GaIn2BP4 (space group Amm2, #38) by DFT-HSE06 → calculated band gap 1.16 eV
β-TeO2, 8 GPa by vdW-DF2 → calculated band gap 2.44 eV; vs lab value: TeO2 (Pbca) at ambient pressure: optical gap 3.7 eV (optical absorption)
Chevrel-phase Mo3Te4, under biaxial strain of +1.6% in the (11-20) plane, other dimensions fixed by DFT-HSE06 → calculated band gap 0.00 eV; vs lab value: unstrained Mo3Te4 (hR15, R-3): band gap 0 eV (a metal, no gap)
C12H24N2S2 (space group P-1, #2), 4.5 GPa by HISS → calculated band gap 3.14 eV
Ca4PdSe6 (space group R-3c) by HSE06@PBE → calculated band gap 0.54 eV
Th4N2Bi2SO (space group C222, #21), +1.5% isotropic strain within the (100) plane by M06-HF → calculated band gap 5.00 eV
GaSF (space group Amm2) by HSEsol → calculated band gap 3.30 eV
Sn2Sb2Te3S2 (space group Cm), -3% biaxial strain in the (100) plane by optB88-vdW → calculated band gap 0.00 eV
SrCoHgGa2 (space group P4/mmm) by revTPSS → calculated band gap 0.00 eV
In2NBi (space group P4/nmm, #129) by DFT-HSE06 → calculated band gap 0.00 eV
CdNa2SiSe4 (space group I-42m, #121) by DFT-HSE06 → calculated band gap 2.10 eV
LiGe2 (space group R-3m) by DFT-HSE06 → calculated band gap 0.00 eV